Simulation summary

According to HSE06, Mg3HgZnS5 (space group R3m) (+1.5% biaxial strain in the (11-20) plane) has a c-axis length of 49.81 angstrom, a crystallographic density Dx of 3.587 g/cm3, an average nearest-neighbor distance of 2.442 angstrom, a shortest center-to-vertex distance in the Mg coordination polyhedron of 2.449 angstrom, a longest Mg bond length in the first coordination shell of 2.475 angstrom and a strain along the (11-20) plane normal of -1.291 %.
According to M06-SX, CdGeP2 chalcopyrite ((001) in-plane biaxial strain of +1.5%) has a calculated bandgap energy of 1.69 eV. When unstrained CdGeP2 (I-42d) is measured, the band gap is 1.72 eV.
According to r²SCAN, GaAlSTeSe (space group P1) ((100) in-plane biaxial strain of -0.5%) has a longest Ga bond length in the first coordination shell of 2.654 angstrom and a strain along the (100) plane normal of 0.177 %.
According to PET-OMat-S (machine-learned potential), CoPt2Cu2 (space group P-3m1) (+2.4% uniaxial strain along [0001]) has a strain-induced change in total energy of 5.732 meV per atom and a uniaxial stress σ (positive in tension) of 5.611 GPa.
At the LDA level, LuTl3 (space group Pm-3m) shows a ⟨vF⟩ of 7.542 10⁵ m/s.
At the PBEsol level, Ti2Mn2Co2AlGe (space group P-4m2) shows a crystallographic density Dx of 7.336 g/cm3, an average nearest-neighbor distance of 2.491 angstrom, a lattice parameter along the a axis of 4.076 angstrom, a c-axis length of 5.764 angstrom and an average nearest-neighbor distance at the 8-coordinate Co site of 2.496 angstrom.
At the vdW-DF3-opt1 level, ordered Sb1.5P3As0.5Ga2 (space group R3m) shows a DOS near EF (about ±0.4 eV) of 0.314 states/eV per atom.
At the HSE12s level, MnFePtCo (space group Imm2) (-2.4% uniaxial deformation along [100]) (remark: doubtful: it relaxed to a cell whose proportions differ from the given one's by over 8%) shows a DOS near EF (about ±0.4 eV) of 0.322 states/eV per atom, a largest on-site spin moment of 4.455 Bohr magnetons, a strain-induced change in total energy of 6.346 meV per atom and a uniaxial stress σ (positive in tension) of -3.461 GPa.
According to PBEsol, BaLiBi (space group P63/mmc) (under +1.8% shear between [0001] and [1-100]) has a hole effective mass (harmonic mean over directions) of 0.107 m₀, a strain-induced change in total energy of 0.851 meV per atom and a σ_shear of 0.466 GPa.
According to PBEsol, Sc2BiSbO8 (space group Cmmm) has a polycrystalline transverse sound velocity of 3.657 km/s and an elastic-constant Debye temperature TD of 525.1 K.
According to LDA, TlMgSbBr6 (space group P312) has a hole effective mass (harmonic mean over directions) of 1.737 m₀.
At the MVS level, LaHgGa (space group P63/mmc) shows a DOS near EF (about ±0.2 eV) of 0.498 states/eV per atom.
At the r2SCAN-L level, AlO (space group Imm2) shows a volume per atom of 14.5 A^3/atom.
According to HSE06, Ta2Mn3Au (space group P63/mmc) has a calculated bandgap energy of 0.00 eV.
At the PBEsol level, Be3ZnS2Te2 (space group P3m1) shows an elastic-constant Debye temperature TD of 367.2 K.
According to PBEsol, ordered Hg0.4Mg0.6Se0.6Te0.4 (space group Cm) has a heat of formation of -0.68 eV/atom.
At the PBEsol+DMFT level, Ti3Co3RuAl (space group C2221) shows a largest local d moment surviving at long times in the paramagnet of 0.381 Bohr magnetons, a largest instantaneous d-shell magnetic moment of 1.588 Bohr magnetons and an effective mass enhancement of 1.514.
According to HSE06, Cs2CrOBr5 (space group I4mm) has a calculated bandgap energy of 1.50 eV.
According to PBEsol, MgMnRu4Ga2 (space group P4/mmm) (ordered P4/mmm structure with 33% unlike-atom pairs) has a volume per atom of 13.4 A^3/atom.
According to PBEsol, chalcopyrite AgAlSe2 ((001)-plane biaxial strain: +1%, cell clamped out of plane) has a strain-induced change in total energy of 1.929 meV per atom and an average in-plane normal stress (+ tensile, − compressive) of 1.290 GPa.
According to SevenNet-0 (machine-learned potential), TiTaNiSi5 (space group P4/mmm) has a volume per atom of 14.0 A^3/atom.
According to MVS, C4H5N3O2 (space group P1) has a calculated minimum vertical band gap of 2.689 eV.
At the LDA level, ordered In0.75Al0.25P0.5Sb0.5 (space group P-4m2) shows a heat of formation of -0.17 eV/atom.
At the GW (G0W0@HSE06) level, Sr2Nb2O7 (space group C2/m) shows a calculated minimum vertical band gap of 6.861 eV. As measured, Sr2Nb2O7 (layered perovskite, Cmc21) has a band gap of 3.9 eV.